Computed values

At the HSE06 hybrid DFT level, 2H-Si (shear strain of +1.5% between the [1$\bar{1}$00] and [0001] directions) shows a calculated direct gap E$_g$,dir of 1.669 eV, a strain-induced change in total energy of 0.760 meV/atom and a tangential stress of 0.808 GPa. When unstrained Si (Fd-3m) is measured, the smallest direct gap is 3.4 eV (298 K, at Γ).

According to rVV10, CuAl2-type Ta2Ni [I4/mcm] has a density of states within about 0.2 eV of the Fermi energy of 1.026 states/eV per atom.

According to optB86b-vdW, ScSeF [Cmcm] has a hole effective mass (harmonic mean over directions) of 0.479 m_e.

According to DFT (PBEsol), MgSnTi$_2$ [P4/mmm] has a ΔE$_f$ of -0.2 eV atom⁻¹.

According to DD-RSH-CAM, r-BN [R3m] has a calculated direct gap E$_g$,dir of 7.299 eV. Experiment gives BN (hexagonal (layered), P63/mmc) a smallest direct gap of 6.42 eV (film, 300 K, photocurrent excitation spectroscopy).

According to rev-vdW-DF2, Nb$_8$Sn [Fmmm] has a density of states within about 0.2 eV of the Fermi energy of 1.035 states/eV per atom.

According to r2SCAN meta-GGA, BeMn3S4 [Cm] has a net spin moment of 0.0 μB/atom.

At the r2SCAN meta-GGA level, Cd$_2$MgTe$_6$Zn$_3$ [P1] shows a cell volume per atom of 32 Å3/atom.

At the vdW-DF2 level, AgF$_2$K [R$\bar{3}$m] shows a cell volume per atom of 23 Å3/atom.

At the mBJ level, Ga$_2$N$_4$SiSr [I$\bar{4}$2m] (at the lattice parameters of CaGa$_2$SiN$_4$) shows a calculated energy band gap of 2.8 eV.

According to DFT (PBEsol), La$_3$O$_4$ScSe$_4$ [C2] (remark: doubtful) has an electron band mass of 0.55 m_e.

At the PBE0 level, K2SeCl4 [I4/mmm] shows a calculated direct gap E$_g$,dir of 4.267 eV, an arithmetic mean of the Voigt and Reuss shear moduli of 6.16 GPa, a VRH-averaged elastic modulus E of 15.68 GPa, a C$_{11}$ of 25.67 GPa, a C$_{12}$ of 5.44 GPa and a C$_{13}$ of 5.16 GPa.

According to DFT-LDA, CS2 [Pa-3] has a ΔE$_f$ of 0.3 eV atom⁻¹.

At the AM05 level, Ag5Al [P4/mmm] (at 3 GPa) shows a cell volume per atom of 16 Å3/atom.

According to DFT (PBEsol), Au3Cu2In [P-6m2] has a cell volume per atom of 16 Å3/atom.

According to PET-OMAD-S (machine-learned potential), BaSr2Tl3S3Cl3 [Cm] (+2% biaxial strain in the (001) plane) has a cell volume per atom of 32 Å3/atom.

At the DFT (PBEsol) level, BrClH$_2$Na$_4$O$_2$ [Pm] (-2% uniaxial deformation along [010]) shows a cell volume per atom of 16 Å3/atom.

At the PET-OMAD-S (machine-learned potential) level, C$_2$SiZr [P3m1] ((0001) biaxial strain, ε = +2.4%) shows a cell volume per atom of 13 Å3/atom.

At the DFT (PBEsol) level, Ru2O3 [C2/c] shows a mean distance between the ruthenium site and the 6 closest atoms of 2.043 Å.

At the r2SCAN meta-GGA level, MgCu2In2S5 [Cm] (+3% biaxial strain in the (010) plane) shows a longest In bond length in the first coordination shell of 2.559 Å and a strain perpendicular to the (010) plane of -2.216 %.

At the DFT (PBEsol) level, Ag2CdSiSSe3 [Cm] (remark: without LO-TO splitting) shows a maximum zone-center phonon frequency (no LO-TO splitting) of 462 cm-1.

According to DFT (PBEsol), SnHg4Se5 [I-4] (remark: doubtful) has a mean clamped-ion dielectric constant of 14.42 and a static refractive index n(0) averaged over directions of 3.797.

According to r2SCAN meta-GGA, Mo [Pm$\bar{3}$n] (remark: without LO-TO splitting) has a maximum zone-center phonon frequency (no LO-TO splitting) of 266 cm-1.

At the r2SCAN meta-GGA level, CdCu [P$\bar{6}$m2] (at the lattice parameters of AuCu) shows a calculated energy band gap of 0.0 eV.